Computed values

Al2GaBN4 (Pm) was studied in PBE (remark: without LO-TO splitting), where its highest optical phonon frequency at Γ equals 892 1/cm.
Within vdW-DF-cx, BiNbO4 (Cmmm) (remark: without LO-TO splitting) is found to have a highest optical phonon frequency at Γ of 735 1/cm. In the lab, BiNbO4 (Pnna) shows a highest zone-centre phonon of 894 cm⁻¹ (powder, Raman scattering at room temperature).